{"compound": "Ti2Co2NiSi4", "space_group": "#156", "system": "(11-20) surface, 3.7 Å thick film", "method": "DFT-PBEsol", "work function [eV]": 3.84}
{"compound": "ordered Sn0.75Ge0.25O", "space_group": "#107", "method": "rVV10", "density [g/cm³]": 5.732, "mean distance to the nearest neighbour [Å]": 2.174, "lattice constant a [Å]": 5.415, "lattice constant c [Å]": 9.737, "mean distance from Sn to its 4 nearest neighbours [Å]": 2.263, "mean distance from Ge to its 4 nearest neighbours [Å]": 2.121}
{"compound": "Se (elemental selenium)", "space_group": "#221", "method": "DFT-PBEsol", "lattice constant a [Å]": 2.787, "density [g/cm³]": 6.058, "mean distance to the nearest neighbour [Å]": 2.787, "mean distance from Se to its 6 nearest neighbours [Å]": 2.787, "expt.": "Se (metallic, P3121): density = 4.79 g/cm³ (298 K)"}
{"compound": "KAgTe", "space_group": "#129", "system": "(100) surface, 7.1 Å thick film", "method": "DFT-PBEsol", "electron affinity [eV]": 2.60}
{"compound": "hexagonal gadolinium trichloride", "method": "DFT-PBEsol", "lattice constant a [Å]": 7.319, "lattice constant c [Å]": 4.045, "density [g/cm³]": 4.666, "mean distance to the nearest neighbour [Å]": 2.790, "shortest distance between two atoms [Å]": 2.790, "expt.": "a = 7.363, c = 4.105 Å (Y(OH)3 type, 298 K), density = 4.52 g/cm³ (hexagonal, 273 K)"}
{"compound": "Cu3SbSe4", "space_group": "#121", "method": "DFT-PBE", "volume [Å³/atom]": 23.4, "expt.": "volume = 22.59 Å³/atom (diffraction)"}
{"compound": "epsilon-copper(I) antimonide", "system": "(100) surface, 4.3 Å thick film", "method": "PW91", "density of states within about 0.2 eV of the Fermi level [states/eV per atom]": 0.170}
{"compound": "WTi3Si3Ge", "space_group": "#6", "system": "Al_Si (next to 4 Ge, 2 Si, 4 Ti and 2 W), 8.33% Al-doped", "method": "DFT-PBEsol", "density of states within about 0.4 eV of the Fermi level [states/eV per atom]": 0.603}
{"compound": "HfZr2N3", "space_group": "#139", "system": "C_N (next to 4 Hf and 2 Zr), 16.7% C-doped", "method": "TPSS", "density of states within about 0.4 eV of the Fermi level [states/eV per atom]": 0.289}
{"compound": "CdZn3S4", "space_group": "P-43m", "system": "neutral Cd-on-Zn antisite, 32-atom cell, from the pure elements", "method": "PET-OMAD-S (machine-learned potential)", "formation energy [eV]": 0.44}
{"compound": "In2GaSn3", "space_group": "I-4m2", "method": "DFT-PBE", "density of states within about 0.4 eV of the Fermi level [states/eV per atom]": 0.581, "highest zone-centre vibration of the computed cell [cm⁻¹]": 142.1}
{"compound": "L12 Ag3Au", "system": "(111) surface, 7.2 Å thick film", "method": "PW91", "work function [eV]": 4.74}
{"compound": "ordered In0.25Al0.75N", "space_group": "#156", "system": "V_N⁰ (site 2 of 4), 32-site supercell", "method": "DFT-PBEsol", "mean outward shift of the defect site's first shell of neighbours [Å]": 0.051, "largest shift of a host atom [Å]": 0.249}
{"compound": "WMo2", "space_group": "#139", "system": "(001) surface, 18.8 Å thick film", "method": "DFT-PBEsol", "calculated band gap [eV]": 0.00}
{"compound": "MgTiCu2", "space_group": "P4/mmm", "method": "PET-OMat-S (machine-learned potential)", "shear modulus (Hill average) [GPa]": 39.74, "Young's modulus (Hill average) [GPa]": 103.5, "elastic constant C11 [GPa]": 113.1, "elastic constant C12 [GPa]": 80.07, "elastic constant C13 [GPa]": 68.38, "elastic constant C33 [GPa]": 127.0}
{"compound": "ordered Sn0.25Si0.75", "space_group": "#156", "system": "(11-20) surface, H-terminated 6.1 Å slab", "method": "DFT-HSE06", "calculated smallest direct gap [eV]": 3.095}
{"compound": "PtCu3Al8", "space_group": "#21", "system": "V_Al⁰ (next to 11 Al, 2 Cu and 2 Pt), 36-atom host supercell, chemical potentials taken from the elemental phases", "method": "DFT-PBEsol", "formation energy [eV]": 1.62}
{"compound": "TiVC2", "space_group": "#166", "system": "(10-10) surface, 3.5 Å thick film", "method": "DFT-r2SCAN", "work function [eV]": 3.79}
{"compound": "CrFe2", "system": "(10-10) thin film, parent-cubic {211} orientation, with a thickness of about 10 Å", "method": "DFT-PBEsol", "net magnetic moment [μB/atom]": 1.30}
{"compound": "Cs2RbSn3Br9", "space_group": "#164", "method": "revPBE", "remark": "doubtful: it includes the strain energy of another functional's geometry", "formation energy [eV/atom]": -1.25}
{"compound": "Zr3CN2", "space_group": "#164", "method": "PET-OMAD-S (machine-learned potential)", "volume [Å³/atom]": 12.1}
{"compound": "Co3NiSi8", "space_group": "#65", "method": "DFT-PBEsol", "lattice constant a [Å]": 7.539, "lattice constant b [Å]": 10.64, "lattice constant c [Å]": 3.758}
{"compound": "ordered HfSe1.5Te0.5", "space_group": "#156", "system": "Sb_Se (site 2 of 3), 1 in every 12 substituted", "method": "vdW-DF2", "remark": "doubtful: it includes the strain energy of another functional's geometry", "substitution energy [eV]": 2.80}
{"compound": "In2GaAs3", "space_group": "#9", "method": "LAK", "remark": "doubtful: it includes the strain energy of another functional's geometry", "formation energy [eV/atom]": -0.44}